Computed values

Mg3Nb6O11 (space group P-3m1, no. 164) by r2SCAN+rVV10 -> mean atomic volume 11.8 Å3/atom; vs experiment: volume 11.80 Å³/atom (diffraction)
ScIn8Ga16Al7O48 (space group C2, no. 5) by r2SCANh -> mean atomic volume 11.1 Å3/atom
Sr4GeAs4 (space group P-43n, no. 218) by r2SCAN+rVV10 -> mean atomic volume 29.0 Å3/atom
HfTi5C3 (space group C2/m, no. 12) by r2SCAN -> mean atomic volume 13.7 Å3/atom